Simulation summary

La4O2Se3S (space group Pmc2_1) was studied in vdW-DF-cx, where its computed bandgap equals 1.77 eV.
The (001) surface of Li4RhH4 (space group I4/m) (6.0 Å film) was studied in revPBE, where its work function equals 2.93 eV.
Ge substituting for As (site 1 of 5) in Ga5AlAs5Sb (space group P3m1) (20% Ge) was studied in r2SCAN, where its computed energy separation between the highest filled and lowest empty states equals 0.000 eV.
Within r2SCAN, Si substituting for Sb in Ca4In4SbAs3 (space group R3m) (1 in 4) (remark: doubtful) is found to have a ΔE_sub of 1.39 eV.
A (010)-oriented surface of W2MoGeSi5 (space group Cm) (6.8 Å thick film) was studied in r2SCAN, where its mean density of states in a window of roughly ±0.2 eV centred on E_F equals 0.665 states/eV per atom.
A (10-11)-oriented surface of dimolybdenum nitride (space group R-3m) (9.8 Å thick film) was studied in WC (remark: doubtful: it includes the strain energy of another functional's geometry), where its specific surface energy equals 2.72 J m-2.
WRu3O8 (space group P2/m) was studied in PBE, where its volume equals 10.9 Å³/atom.
In experiments on Li2H2SO5 (P21), the volume is 10.33 Å³/atom (diffraction). Li2H2SO5 (space group P2_1) was studied in PBE+D3(BJ), where its volume equals 10.1 Å³/atom.
Within r2SCAN, Al4HfZrO10 (space group Amm2) is found to have a volume of 11.1 Å³/atom.
Experiment gives MgO (Fm-3m) an electron affinity of 1 eV. A (001)-oriented surface of magnesium oxide (8.3 Å thick film) was studied in LDA, where its EA equals 1.79 eV.
Experimentally, Sc3SnC (Pm-3m) has a = 4.516 Å (cubic antiperovskite). Within PBE, Sc3SnC (space group Pm-3m) is found to have a lattice parameter along the a axis of 4.535 angstrom, a density of 4.729 g/cc, a ⟨d_NN⟩ of 2.455 angstrom and a mean interatomic distance between tin and its 12 nearest neighbouring atoms of 3.207 angstrom.
Within PBE+D3(BJ), WReS2TeSe (space group Pm) is found to have a formation enthalpy of -0.40 eV atom⁻¹.
Measurements on undoped Si (4-layer polytype, P63/mmc) find a band gap of 1.2 eV (optical transmission). A neutral interstitial Li atom in 2H-silicon (36 atoms/cell) was studied in PBEsol, where its computed widest band gap in the vicinity of the Fermi level equals 0.275 eV and its computed energy separation between the highest filled and lowest empty states equals 0.000 eV.
Within PBE+D3, a (010)-oriented surface of Cu3Al (space group P2_1/m) (4.0 Å thick film) (remark: doubtful: it includes the strain energy of another functional's geometry) is found to have a specific surface energy of 2.14 J m-2.
A (001)-oriented surface of ordered Ge0.25Si0.75O2 (space group Immm) (9.1 Å thick film) was studied in PBEsol, where its VBM depth below vacuum equals 7.50 eV.
Within LAK, the (100) surface of Al3PSb2 (space group Imm2) (6.3 Å film) (remark: doubtful: it includes the strain energy of another functional's geometry) is found to have a specific surface energy of 0.75 J m-2.
Within PET-MAD-S 1.6 (machine-learned potential), a (11-20)-oriented surface of ordered In0.6Al0.4P (space group R3m) (6.1 Å thick film) is found to have a specific surface energy of 0.84 J m-2.
The (11-20) surface of Al2PSb (space group P3m1) (12.3 Å film) was studied in LAK (remark: doubtful: it includes the strain energy of another functional's geometry), where its specific surface energy equals 0.53 J m-2.
Within rSCAN, Al2Ga2As3Sb (space group Pmm2) (remark: doubtful: it includes the strain energy of another functional's geometry) is found to have an energy relative to the composition-weighted average of Al4As3Sb and Ga4As3Sb in their Pmm2 forms of 2.789 meV/atom.
C2Si (space group P3m1) ((0001) biaxial strain ε = -1.2% (a {111} plane of the underlying cubic structure)) was studied in PBE, where its lattice parameter along the a axis equals 2.906 angstrom and its c equals 7.221 angstrom.
The (100) surface of AlCu (space group C2/m) (11.3 Å film) was studied in LDA, where its work function equals 4.79 eV.
Within LDA, an isolated sheet of tetradymite-type Sb2SeTe2 (1L) is found to have a VBM depth below vacuum of 4.98 eV.
In the lab, In0.8Al0.2P (P63mc) shows a band gap of 1.8 eV (nanostructure, 300 K, broad cathodoluminescence peak assigned to the shell). A neutral vacant P site (site 1 of 5) in ordered In0.8Al0.2P (space group Cm) (30 atoms/cell) was studied in HSE06, where its computed widest band gap in the vicinity of the Fermi level equals 0.450 eV and its computed energy separation between the highest filled and lowest empty states equals 0.000 eV.
Within LDA, Sc2SeTe2 (space group R-3m) is found to have a mean density of states in a window of roughly ±0.2 eV centred on E_F of 0.132 states/eV per atom.